Simulation summary

MACE-MPA-0 (machine-learned potential) predicts that Y₃Ag₄InS₈ (space group C2/m, no. 12) (remark: without LO-TO splitting) has a highest zone-center phonon frequency of 347 cm-1. DFT-HSE06 predicts that Li₃Sn (space group Fm-3m, no. 225) (at 3 gigapascals) (remark: without LO-TO splitting) has a highest zone-center phonon frequency of 397 cm-1. DFT-r2SCAN predicts that MgPb₂Sn₂Se₅ (space group R3m, no. 160) (constrained to the MgCd₂Sn₂Se₅ lattice) (remark: without LO-TO splitting) has a highest zone-center phonon frequency of 258 cm-1. DFT-r2SCAN gives calcium telluride (space group P6₃/mmc, no. 194) (remark: without LO-TO splitting) a highest zone-center phonon frequency of 251 cm-1. DFT-HSE06 predicts that AgLi₄NBr₂ (space group R-3m, no. 166) (constrained to the NaLi₄NBr₂ lattice) (remark: without LO-TO splitting) has a highest zone-center phonon frequency of 677 cm-1. PET-MAD-S 1.6 (machine-learned potential) predicts that Ta5W (space group C2/m) (remark: without LO-TO splitting) has a highest zone-center phonon frequency of 148 cm-1. MACE-MPA-0 (machine-learned potential) predicts that Ti₅VAl₂C₄ (space group P-3m1, no. 164) (remark: without LO-TO splitting) has a highest zone-center phonon frequency of 666 cm-1. DFT-r2SCAN predicts that SrPtO₃ (space group Cmcm, no. 63) (remark: without LO-TO splitting) has a highest zone-center phonon frequency of 635 cm-1. DFT-r2SCAN gives EuMnSbF (space group Pmmn, no. 59) (remark: without LO-TO splitting) a highest zone-center phonon frequency of 256 cm-1. DFT-PBEsol gives strontium stannate (space group Cmcm, no. 63) (-0.8% [100] uniaxial strain) (remark: without LO-TO splitting) a highest zone-center phonon frequency of 656 cm-1. DFT-r2SCAN gives ordered Sr₀.₅Ca₀.₅Se₃ (space group P-4, no. 81) (constrained to the SrCaS₆ lattice) (remark: without LO-TO splitting) a highest zone-center phonon frequency of 267 cm-1. DFT-PBEsol gives rhombohedral BTO (remark: without LO-TO splitting) a highest zone-center phonon frequency of 512 cm-1. As measured, it has a highest zone-centre phonon of 522 cm⁻¹ (single crystal, Raman scattering).